First-principles data

Calculations on CoMn (P4/mmm) with WC (remark: not the ground state; doubtful: it includes the strain energy of another functional's geometry) yield an energy per atom referenced to the CsCl-type structure of 20.10 meV per atom.

Calculations on Fe₃RuTi₄ (I4/mmm) (-1.5% biaxial strain in the (001) plane) with DFT (r2SCAN) yield a unit-cell parameter a of 4.146 Å, a cell length c of 24.02 Å, a calculated density of 7.402 g cm⁻³, a ⟨dNN⟩ of 2.550 Å, a minimum first-shell coordination distance d_min of Fe of 2.539 Å and a longest Fe–neighbour distance in the first coordination sphere of 2.576 Å.

When MnB2 (P6/mmm) is measured, the saturation moment per atom is 0.19 μB (per Mn atom, corrected for Mn3B4 impurity). With MS-PBEl, we obtain for AlB2-type MnB2 (P6/mmm) (remark: not the ground state) a net magnetic moment μ of 0.65 μ_B/atom.

Calculations on CuNi (Pm3̄m) with hybrid DFT (HSE06) (remark: doubtful: it includes the strain energy of another functional's geometry) yield a formation energy from the elements of 0.18 eV/atom.

With DFT-LDA, we obtain for TiCoGe (P-62m) (at 10 GPa) a net magnetic moment μ of 0.00 μ_B/atom.

Calculations on Ti₂Ba₃O₇ (Imm2) (-1% biaxial strain in the (010) plane) with PET-MAD-S 1.6+D3(BJ) (machine-learned potential) yield a strain energy of 1.852 meV per atom and a mean biaxial stress (tension positive) of -2.221 GPa.

With DFT (PBEsol), we obtain for NdNi4Cu (Cmmm) (-0.75% biaxial strain in the (001) plane) an atomic volume of 13.3 A^3/atom.

Calculations on calcium zirconium selenide (Pnma) (on the lattice of SrZrSe3) with DFT-LDA yield a hole conductivity effective mass (directional harmonic mean) of 0.627 m0.

Calculations on LiYTi2O6 (R3) (+0.5% uniaxial strain along [11-20]) with hybrid DFT (HSE06) (remark: doubtful) yield a hole conductivity effective mass (directional harmonic mean) of 6.318 m0.

With v2-sregTM, we obtain for Fe3In (Pm-3n) (on the lattice of Fe3Cd) a net magnetic moment μ of 1.84 μ_B/atom.

With r²SCAN+SOC, we obtain for Hf5Hg4Al (P4/mmm) (on the lattice of Hf5Zn4Al) a N(E) within ~0.2 eV of EF of 0.469 states/eV per atom.

Calculations on SiO2 (I4/m) (on the lattice of GeO2) with DFT (PBEsol) (remark: doubtful) yield a hole conductivity effective mass (directional harmonic mean) of 4.391 m0.

With optB88-vdW, we obtain for SnIn₄Ni₃ (P4mm) (remark: doubtful) a N(E) within ~0.2 eV of EF of 0.454 states/eV per atom.

Calculations on Al₆PtNiRh₄ (C2/m) with DFT (PBEsol) yield a theoretical electronic band gap of 0.00 eV.

When NbO (Pm-3m) is measured, the band gap is 0 eV (a metal, no gap). With DFT (r2SCAN), we obtain for niobium(II) oxide (Pm3̄m) a theoretical electronic band gap of 0.00 eV.

With hybrid DFT (HSE06), we obtain for CuGdOSe (P4/nmm) a theoretical electronic band gap of 2.34 eV.